At the rVV10 level, C₅H₅NTe₃ in P1̄ shows an isotropic shear modulus μ (Hill approximation) of 6.24 GPa, a VRH Young's modulus of 16.09 GPa and a ν_VRH of 0.289. At the mBEEF level, scandium zirconium tantalum oxide (ScZrTaO₆) in P4₂nm (remark: doubtful: it includes the strain energy of another functional's geometry) shows an E_form of -3.52 eV atom⁻¹. According to HSE06+D3(BJ), cubic perovskite CaCsH₃ has a calculated Eg^dir of 4.317 eV. According to MACE-MPA-0 (machine-learned potential), Nb2TaVGe2 in Immm has a lowest zone-center optical phonon frequency (negative if imaginary) of 87.58 cm^-1. At the PET-OMat-S (machine-learned potential) level, Ti4MoRh3 in P4/mmm shows a K0 of 177 GPa. According to SevenNet-l3i5 (machine-learned potential), IrCu₄Ag intermetallic in P3m1 has a volume of 13.5 Å³ per atom. At the DFT-LDA level, TaMo intermetallic in Fd3̄m shows a ν_VRH of 0.360, a longitudinal wave speed cL in a polycrystal of 5.040 km/s, a S-wave velocity of the polycrystalline material of 2.355 km/s and a Debye temperature (elastic) of 312.9 K. At the optB88-vdW level, Si in I4/mmm shows a density of states N(E) averaged over approximately EF ± 0.2 eV of 0.438 states/eV per atom. According to HSE, MnK₂Cl₄Br₂ in I4/mmm (+2.4% uniaxial strain along [001], other dimensions held) has a calculated band gap of 1.39 eV. At the GGA-PBEsol level, InCuSbS₄ in Imma shows an E_form of -0.38 eV atom⁻¹. At the r²SCAN level, CaSO₃ in P2₁/c (remark: doubtful) shows an electron effective mass m* of 2.40 m₀. According to PET-OMat-S (machine-learned potential), Ta₃RhCo₄Ir₄ intermetallic in P2/m has an isotropic shear modulus μ (Hill approximation) of 159.1 GPa, a VRH Young's modulus of 398.6 GPa, a ν_VRH of 0.253, a longitudinal wave speed cL in a polycrystal of 5.394 km/s, a S-wave velocity of the polycrystalline material of 3.102 km/s and a Debye temperature (elastic) of 427.4 K. In the lab, S (Fddd) shows a volume of 25.78 Å³/atom (diffraction). At the DFT-LDA level, S in P3221 (remark: doubtful: it relaxed to a cell whose proportions differ from the given one's by over 8%) shows a volume of 21.3 Å³ per atom. At the r2SCAN+D3(BJ) level, TaCdI4 in C2/m (remark: doubtful: the cells may be in different spin or electronic states, so their differences needn't come from the stated change) shows a ρ of 6.520 g cm⁻³, an average nearest-neighbor distance of 2.838 Å, a length of lattice vector a of 14.84 Å, a unit-cell parameter b of 3.855 Å, a c lattice constant of 7.962 Å and a ∠(a, c) of the conventional cell of 116.4 °. According to EAM (force field), FeNi₂Au intermetallic in R3̄m (+1.5% biaxial strain in the (0001) plane) has a total energy per atom referenced to zero strain of 3.583 meV atom⁻¹ and a half-trace of the in-plane stress tensor (compression negative) of 2.843 GPa. According to DD-PBE0, hafnium tin nitride (Hf₅SnN₈) in F4̄3m has a calculated Eg^dir of 1.880 eV. According to DFT-LDA, SrIr₃Ga₂ intermetallic in P6/mmm (+1.12% shear strain between [1-100] and [11-20]) has a calculated band gap of 0.00 eV. According to MACE-MPA-0 (machine-learned potential), scandium hafnium arsenide (ScHf₂As) in Cmcm has a lowest zone-center optical phonon frequency (negative if imaginary) of 59.96 cm^-1. According to MACE-MPA-0 (machine-learned potential), Ti2TaVGe2 in Immm has a K0 of 149 GPa. According to PBEsol+DMFT, silver titanium selenide (Ag₂TiSe₃) in Cmc2₁ has a long-time d-shell moment in the paramagnet (maximum over sites) of 0.030 Bohr magnetons and a maximum instantaneous local moment of a d shell of 1.510 Bohr magnetons. At the PET-OMat-S (machine-learned potential) level, Nb₂MnCu₉ intermetallic in P4/mmm (remark: not the ground state) shows a lowest zone-center optical phonon frequency (negative if imaginary) of -38.24 cm^-1. According to GGA-PBEsol, Mn₂Au₃ intermetallic in I4/mmm has a volume of 15.9 Å³ per atom. According to r²SCAN, NbHfSrNaO₆ in P4₂/mmc has an energy relative to the F4̄3m ordering of 6.092 meV atom⁻¹. According to r²SCAN, tin mercury magnesium selenide (SnHg₂Mg₃Se₆) in C2 has an E_form of -0.80 eV atom⁻¹.